First-principles data

crystal, symmetry, system, lab value, method, volume [Å³/atom]
YScPt₄Zn₆, #71, -, -, MACE-MPA-0 (machine-learned potential), 17.0
Na2H2ClF3, Pm, -, -, DFT-PBEsol, 14.5
Nb₂In, #139, -, -, PET-OMat-S (machine-learned potential), 19.6
Zr₃AgZn₂, #123, "(001) biaxial strain, ε = +1.6%", -, DFT-r2SCAN, 19.1
Mo3Al5, Fmm2, -, -, DFT-r2SCAN, 15.3
Sn₃O₄, #14, "(100) biaxial strain, ε = +1.2%", -, r2SCAN+rVV10, 16.4
YHf₂N₃, #164, -, -, DFT-HSE06, 12.4
AgZn₄Al₂, #12, -, -, DFT-r2SCAN, 15.9
CuInTe₂, #122, uniaxial strain ∥ [100]: -3%, unstrained CuInTe2 (I-42d): volume 29.33 Å³/atom (diffraction), WC, 30.1
In4Al3N7, R3m, -, -, SOGGA11, 13.3
Rb₂TeI₆, #225, -, -, r2SCAN50, 43.7
zinc-blende CdS, F-43m, -, volume 24.81 Å³/atom (diffraction), Stillinger-Weber (force field), 24.8
inverse perovskite Sr₃SnO, -, uniaxial strain ∥ [001]: -1.6%, -, HSE12, 26.8
2H-TaS2, P63/mmc, +3% uniaxial strain along [1-100], unstrained TaS2 (P63/mmc): volume 19.18 Å³/atom (diffraction), HSE06+D3(BJ), 18.3
B19 VPt, -, -, VPt (P4/mmm): volume 14.08 Å³/atom (diffraction), OFR2, 13.9
MgLaAlPb₂, #156, -, -, HISS, 29.0
TaPd, #129, uniaxial strain ∥ [100]: +1.6%, -, BLYP, 17.5
Ti2RuSi2, C2/m, -, -, PET-MAD-S 1.6 (machine-learned potential), 14.5
SnPb₂O₄, #1, "(001) biaxial strain, ε = +1.5%", -, DFT (LDA), 17.1
MgLa₂Zn, #225, -, -, DFT-r2SCAN, 28.7
In₄TeSe₂S, #8, "(100) biaxial strain, ε = -4.5%", -, rVV10, 29.8
Be₃ZnSeTe₃, #6, -, -, HISS+SOC, 22.4
Cs₂RbAsF₆, #225, uniaxial strain ∥ [110]: +0.8%, -, mBEEF, 21.6
Ta₂Mo₂CN₃, #25, -, -, DFT-PBEsol, 10.3
KTaO3, Pm-3m, started as Pm-3m, "volume 12.69 Å³/atom (298 K, diffraction)", DFT-r2SCAN, 12.8
Sn₃Ge₄C, #156, pressure: 3 GPa, -, DFT-HSE06, 23.0
GaAl₅P₅As, #8, "(001) biaxial strain, ε = +1%", -, GFN1-xTB (tight binding), 21.9
WSiO₄, #109, -, -, SOGGA, 9.4
ZrTiSi₂O₈, #21, -, -, PET-MAD-S 1.6 (machine-learned potential), 10.7
FeTaF₆, #225, -, -, PET-OMat-S (machine-learned potential), 16.9
Bi₂Sb₂SeTe₅, #12, -, -, r2SCAN+D3(BJ), 33.0
IrPS, #198, -, -, r2SCAN-L, 15.4